Compound  Symmetry  System  Method  Remark  Calculated band gap [eV]  measured
Ba₅In  P4/mmm, no. 123  -2.4% isotropic strain within the (100) plane  rev-vdW-DF2  -  0.00  -
ScSeF  Cmcm, no. 63  -  HSE  -  2.34  -
Sb2Te2Se  P21/m  -  r²SCAN0  -  1.07  Sb2Te2Se (alloy, R-3m): band gap = 0.42 eV (98 K, FTIR)
Zr₂RuHg  P4/mmm, no. 123  -  revTPSS  -  0.00  -
Hf₂CrN₃  Immm, no. 71  -1.5% isotropic strain within the (001) plane  HSE  -  0.00  -
trigonal BaSi₂  -  -  HSE  -  0.00  BaSi2 (phase not stated): band gap = 1.3 eV (approximate value)
InAl₃Sb₄  Pmm2, no. 25  +1.6% [100] uniaxial strain, lateral dimensions fixed  HSE  -  1.33  -
β-Li₃N  -  -  HSE  -  2.30  Li3N (hexagonal alpha-Li3N, P6/mmm): band gap = 2.18 eV (single crystal, optical measurement)
L12 Ni₃Sn  Pm3̄m, no. 221  under uniaxial strain of -0.8% in the [001] direction  WC  -  0.00  unstrained Ni3Sn (P63/mmc): band gap = 0 eV (a metal, no gap)
ScNbO4  F-43m  on the lattice of AlNbO4  HSE  -  6.60  unstrained ScNbO4 (monoclinic wolframite-type, P2/c): band gap = 4.8 eV (powder, UV-vis diffuse reflectance)
SnSi₂  I4₁/amd, no. 141  (001) biaxial strain, ε_∥ = -2.25%, ε_⊥ = 0  r²SCANh  doubtful  0.70  -
Ti₂Cu₃Ag  P6̄m2, no. 187  -  HISS  -  0.00  -